Computed values

| Formula | Space group | experimental value | Method | Remark | Volume [Å³ per atom] |
|---|---|---|---|---|---|
| LaY3Sc4O12 | Pm, No. 6 | - | GGA-PBEsol | - | 12.4 |
| 2H-ScCuO2 | - | volume = 12.77 Å³/atom (100 K, diffraction) | r2SCAN+D3(BJ) | - | 12.6 |
| AlInPO5 | P1, No. 1 | - | GGA-PBEsol | - | 11.5 |
| Ga5P3As2 | I-4m2, No. 119 | - | GGA-PBE | - | 21.9 |
| Ge3Si | Imm2, No. 44 | - | r²SCAN | - | 22.0 |
| KFeSe2 | C2/c, No. 15 | - | PET-OMat-S (machine-learned potential) | not the ground state | 27.9 |
| TiMoC | P3m1, No. 156 | - | PET-OMAD-S (machine-learned potential) | - | 12.3 |
| Mo3Se2S4 | P1, No. 1 | - | SevenNet-l3i5+D3(BJ) (machine-learned potential) | - | 18.2 |
| CsBa | Pm-3m, No. 221 | - | GGA-PBE | - | 66.2 |
| Sc2Ni2Sn | P4/mbm, No. 127 | volume = 17.00 Å³/atom (diffraction) | GGA-PBE | - | 17.2 |
| WTiO4 | P21/c, No. 14 | - | GGA-PBEsol | - | 10.8 |
| graphite (C) | P63/mmc | volume = 8.82 Å³/atom (diffraction) | rev-vdW-DF2 | - | 8.7 |